Computed values

Compound	Space group	Case	Method	Remark	Result	measured
La<sub>5</sub>AlSe<sub>8</sub>	I-4	neutral missing La atom (site 2 of 2), 28-atom cell	HSE06	-	calculated maximum gap around the Fermi energy 1.139 eV; calculated occupied-unoccupied gap 0.000 eV	-
HfSn2SiO8	Immm	neutral O vacancy (next to 1 Si), 24-atom cell	r²SCAN	-	calculated maximum gap around the Fermi energy 2.646 eV; calculated occupied-unoccupied gap 2.646 eV	-
hafnium dioxide	Pca2<sub>1</sub>	-	HSE06	-	calculated maximum gap around the Fermi energy 6.010 eV; calculated occupied-unoccupied gap 6.010 eV	HfO2 (phase not stated): band gap 5.93 eV
Mg2CdZn3S6	Cm	Cl substituting for S (next to 2 Cd and 2 Zn), 1 in 12	HSE06	doubtful: a missing or small moment may come from starting with too little spin, or none	calculated maximum gap around the Fermi energy 2.787 eV	-
BaAlBO<sub>3</sub>F<sub>2</sub>	P6<sub>3</sub>/m	neutral missing O atom, 48-atom cell	HSE06	-	calculated maximum gap around the Fermi energy 5.685 eV; calculated occupied-unoccupied gap 5.685 eV	undoped BaAlBO3F2 (P-62c): optical gap 7.52 eV (UV absorption edge)
MgZn<sub>5</sub>O<sub>6</sub>	P2	substitutional Cu impurity at the Zn site (site 1 of 3), 1 in 10	HSE06	-	calculated maximum gap around the Fermi energy 2.684 eV; calculated occupied-unoccupied gap 2.684 eV; net spin magnetization integrated over the cell 1 Bohr magnetons; maximum site-projected spin moment 0.769 Bohr magnetons	-
Cd2HgAsI3	Pm	-	r2SCAN+SOC	-	calculated maximum gap around the Fermi energy 1.250 eV; calculated occupied-unoccupied gap 1.250 eV	-
cubic hafnium(IV) nitride	I-43d	-	HSE06	-	calculated maximum gap around the Fermi energy 1.954 eV; calculated occupied-unoccupied gap 1.954 eV	band gap 1.8 eV (cubic Th3P4 type, nearly direct; spectroscopy combined with theory, soft X-ray spectroscopy)